Simulation summary

| Compound | Space group | System | Functional | Average volume per atom [Å3/atom] | experiment |
|---|---|---|---|---|---|
| HfZrC$_2$ | P4/mmm, #123 | -1.5% uniaxial strain along [100] | DFT (LDA) | 12.2 | - |
| marcasite-type RuP$_2$ | Pnnm, #58 | at 4 GPa | SevenNet-l3i5 (machine-learned potential) | 14.5 | RuP2 (Pnnm) at ambient pressure: volume 14.42 Å³/atom (diffraction) |
| MnFeNi2 | P4/mmm | - | DFT (PBEsol) | 10.8 | - |
| willemite-II Si3N4 | I-43d | - | DFT (PBEsol) | 9.7 | Si3N4 (P63/m): volume 10.40 Å³/atom (295 K, diffraction) |
| Co$_4$InTl | P-6m2, #187 | - | PET-OMat-S (machine-learned potential) | 14.5 | - |
| CsRbSnBrI$_5$ | Imm2, #44 | - | DFT (PBEsol) | 41.2 | - |
| RuNi | R-3m | - | PET-OMat-S (machine-learned potential) | 12.5 | - |
| K2PdC2 | P-3m1 | - | DFT (LDA) | 22.2 | - |